Task: estimate the PBEsol result for BaFe2PAs in I4mm (-0.75% uniaxial strain along [100]).
Answer: volume per atom 17.9 Å³ per atom

Q: What does HSEsol give for AgAuSc in I4mm?
A: The volume per atom is 17.9 Å³ per atom.

Q: What does r²SCAN+D4 give for AuLaO in P4/nmm?
A: The volume per atom is 20.4 Å³ per atom.

Q: What does rVV10 give for copper aluminum telluride in I-42d?
A: The volume per atom is 28.7 Å³ per atom.

Q: What does HSE06 give for Ba2Ag2Bi2SeS5 in Pm?
A: The volume per atom is 26.8 Å³ per atom.

Q: What does r2SCAN give for CoSiTi in P-62m?
A: The volume per atom is 12.7 Å³ per atom.

Q: What does r2SCAN give for Cs2HgPbSe4 in I-4?
A: The volume per atom is 37.6 Å³ per atom.

Q: What does SCAN0 give for delafossite CuLaO2 (+3% uniaxial strain along [11-20])?
A: The volume per atom is 18.1 Å³ per atom.
Experimentally, unstrained CuLaO2 (R-3m) has a volume of 18.10 Å³/atom (diffraction).

Task: estimate the HSE06 result for NbRh2Sn in I4/mmm.
Answer: volume per atom 15.9 Å³ per atom

Task: estimate the r2SCAN result for Hg2Rb2SeTe in C2/m.
Answer: volume per atom 43.6 Å³ per atom

Task: estimate the TM result for SrBa in Pm-3m.
Answer: volume per atom 57.6 Å³ per atom

Q: What does HSE06 give for Cs2MgI2Cl2 in I4/mmm (-2.25% uniaxial strain along [100])?
A: The volume per atom is 37.8 Å³ per atom.

Q: What does CHGNet 0.3.0 (machine-learned potential) give for Ag3AuPt2 in P4/mmm (at 3 GPa)?
A: The volume per atom is 16.7 Å³ per atom.

Q: What does WC give for PbSb2O6-type strontium metaantimonate?
A: The volume per atom is 14.5 Å³ per atom.
In experiments on SrSb2O6 (P-31m), the volume is 14.35 Å³/atom (294 K, diffraction).

Task: estimate the WC result for AuBa4Zn in P4/mmm.
Answer: volume per atom 36.7 Å³ per atom

Task: estimate the MACE-MPA-0+D3(BJ) (machine-learned potential) result for BaSrScSbO6 in Cm.
Answer: volume per atom 13.6 Å³ per atom

Task: estimate the CAM-B3LYP result for Ag2Mg2P4Sr3 in P-3m1.
Answer: volume per atom 23.6 Å³ per atom

Task: estimate the PET-OMAD-S+D3(BJ) (machine-learned potential) result for 3R-WS2 in R3m.
Answer: volume per atom 16.5 Å³ per atom
Experiment gives it a volume of 17.74 Å³/atom (diffraction).

Q: What does PET-MAD-S 1.6+D3(BJ) (machine-learned potential) give for AsPSnZn in I212121?
A: The volume per atom is 23.5 Å³ per atom.

Task: estimate the r2SCAN result for C5Hf2Si3 in I-4m2.
Answer: volume per atom 12.4 Å³ per atom

Q: What does HSE06 give for hcp Co in P63/mmc (+2% uniaxial strain along [1-100]) (remark: doubtful: it relaxed to a cell whose proportions differ from the given one's by over 8%)?
A: The volume per atom is 12.2 Å³ per atom.
As measured, unstrained Co (P63/mmc) has a volume of 11.08 Å³/atom (diffraction).

Q: What does PBEsol give for BeCdO2 in P-4m2?
A: The volume per atom is 10.7 Å³ per atom.

Task: estimate the PBEsol result for AsTeY in P4/nmm (at 4.5 GPa).
Answer: volume per atom 22.8 Å³ per atom

Task: estimate the HSE06 result for germanium oxide in P1.
Answer: volume per atom 19.9 Å³ per atom
Experiment gives GeO2 (P42/mnm) a volume of 9.20 Å³/atom (diffraction).

Task: estimate the LDA result for BrCl5CsLiTe in P1.
Answer: volume per atom 30.7 Å³ per atom

Task: estimate the PBEsol result for Hf2Ru in P4/mmm.
Answer: volume per atom 18.1 Å³ per atom

Q: What does optPBE-vdW give for AsPRh3 in I212121?
A: The volume per atom is 15.1 Å³ per atom.

Q: What does HISS give for CaMn2P2 in P-3m1 (+1.5% uniaxial strain along [0001]) (remark: doubtful)?
A: The volume per atom is 21.4 Å³ per atom.

Task: estimate the optB86b-vdW result for MoW4 in P-1.
Answer: volume per atom 15.8 Å³ per atom

Task: estimate the r2SCAN result for Cd2GeLaSn in I4mm.
Answer: volume per atom 25.1 Å³ per atom

Task: estimate the PBEsol result for MgNaSb in P4/nmm.
Answer: volume per atom 27.0 Å³ per atom
When it is measured, the volume is 27.57 Å³/atom (diffraction).

Q: What does PBEsol give for BaNiRhGe2 in I-4m2?
A: The volume per atom is 20.1 Å³ per atom.